| compound | space group | theory | remark | result | experiment |
|---|---|---|---|---|---|
| cubic IrCr3 | No. 223 | AM05 | - | atomic volume 12.1 Å³ per atom | volume 12.85 Å³/atom (diffraction) |
| cubic PdCo | No. 221 | mBEEF | doubtful: the run may have ended in a false, metastable or unconverged electronic or spin state | net spin moment 1.17 μB/atom | PdCo (phase not stated): saturation moment per atom 1.16 μB |